[r2SCAN+rVV10] TiPdCu2 (space group Pmmn): shear modulus = 57 GPa, Young's modulus = 154 GPa
[PBEsol] HfVB4 (space group P6/mmm), dilute As impurity: heat of solution of As on Hf's site = 3.39 eV, heat of solution of As on Hf's site at saturation = 3.79 eV, change of volume by one atom of As on Hf's site = 1.4 Å³
[r2SCAN] Mn3Pd9In3Al (space group Pm-3m): density = 9.85 g/cm³, energy above competing phases = 20 meV/atom, cohesive energy = 4.18 eV/atom, states at Fermi level = 0.34 per eV per atom
[r2SCAN] TiV3C2 (space group Cm), non-spin-polarized: energy of formation = -0.57 eV/atom
[a Pourbaix diagram (r2SCAN, with tabulated energies of ions and oxides)] Co10GaB3 (space group Fm-3m), pH: 1: driving force to decompose in water at pH 1 and 0.3 V = 1.95 eV per atom, share of its atoms other than O and H that dissolve or leave as gas at pH 1 and 0.3 V = 100 %, volume of the solids with oxygen that it turns into at pH 1 and 0.3 V, over its own = 0.0
[r2SCAN] Cu3AsSe2S2 (space group C2): energy of the cheapest swap of two unlike atoms = 1.13 eV
[r2SCAN] Zr6Rh7Ga16 (space group Fm-3m): surface energy of the lowest termination of the easiest face = 1.22 J/m², work function of the lowest termination of the easiest face = 4.25 eV
[band alignment in G0W0 (on r2SCAN's bands)] KClO4 (perchlorate of potash) (space group Pnma), (001) facet: ionisation energy by G0W0 at the most stable face = 10.09 eV, electron affinity by G0W0 at the most stable face = -0.19 eV
[r2SCAN] Ni3Zn (space group Pm-3m), (221) facet: work function = 4.59 eV
[HSE06+D3] MgHgZn2Se4 (space group I-42m): calculated band gap = 2.08 eV
[r2SCAN] ScNbO4 (scandium orthoniobate) (space group I4_1md), non-spin-polarized: energy of formation = -3.32 eV/atom
[r2SCAN+rVV10] hcp Mg (space group P63/mmc), (10-11) surface: work function = 3.86 eV; vs experimental value: Mg (P63/mmc): work function = 3.61 eV (contact potential difference)